Calculations on Br1 Cl2 I1 Pt1 Rb2 (space group Amm2) with GGA-PBEsol yield a volume of 34.7 Å³ per atom.
Calculations on Cu1 F6 K2 Tl1 (space group Fm-3m) with MACE-MPA-0 (machine-learned potential) yield a volume of 17.0 Å³ per atom.
With GGA-PBEsol, we obtain for Cu2WS5 (space group C2/m) a volume of 20.5 Å³ per atom.
With PET-MAD-S 1.6+D3(BJ) (machine-learned potential), we obtain for TeO3 (space group P6322) a volume of 11.0 Å³ per atom. In experiments on TeO3 (R-3c), the volume is 11.35 Å³/atom (diffraction).